First-principles data

HSE06 run on triclinic SrLi2P4O12 (P1, triclinic) finished: computed band gap = 7.3 eV
HSE06 run on tetragonal Zr5O8Se2 (I-4m2, tetragonal) finished: computed band gap = 2.3 eV
r²SCAN run on cubic InZr3C (Pm-3m, cubic) finished: computed band gap = 0.0 eV
r²SCAN run on orthorhombic Am2Ba3O5Te (Pmmm, orthorhombic) finished: computed band gap = 0.4 eV
HSEsol run on orthorhombic AgCs2IBr2 (Pnma, orthorhombic) finished: computed band gap = 3.6 eV; vs expt.: optical gap 3.53 eV (powder, UV-vis spectrum)
HSE06 run on Li2NiPtO4 (P2/m) finished: computed band gap = 2.9 eV
HSE06 run on Ho5O5BrCl4 (P4/ncc) (remark: 4f levels left out) finished: computed band gap = 6.1 eV
HSE06 run on orthorhombic NiCu2Ba2S4 (Fddd, orthorhombic) finished: computed band gap = 0.0 eV